[PBEsol] CeAg2In Heusler compound: largest on-site spin moment = 0.472 Bohr magnetons, N(E) within ~0.4 eV of EF = 2.338 states/eV per atom, spin polarization near EF = 51.16 % [measured: ordered moment = 0.97 μB (L2_1 (Heusler), for Ce, neutron diffraction)]
[r²SCAN] AgGaS2 in #33: volume per atom = 21.6 Å³/atom [measured: AgGaS2 (I-42d): volume = 21.15 Å³/atom (diffraction)]
[r²SCAN] IrInO4 in #109: ΔHf = -1.18 eV atom⁻¹
[rVV10] WSe3 in Cmcm: volume per atom = 25.8 Å³/atom
[GAM] CoPt2 in #139, (110)-oriented surface, 9.6 Å thick: E_vac − EF = 5.00 eV
[HSE06] RbLaSe2 in #166, (11-20)-oriented surface, 4.4 Å thick: ionisation energy = 5.38 eV
[rVV10] Hf2Zr2S7Se in #156, neutral sulfur-site vacancy (VS) (site 6 of 7), supercell of 48 atoms (remark: doubtful: the moment doesn't fit the electron count, so bands are partly filled on this k-mesh): total magnetization of the cell = 1.776 Bohr magnetons, largest on-site spin moment = 0.215 Bohr magnetons
[PBEsol] Ta2VPd9 in #123, neutral palladium-site vacancy (v_Pd) (site 2 of 4), 24-atom supercell, referenced to the pure elements (remark: not the ground state): E_form = 2.41 eV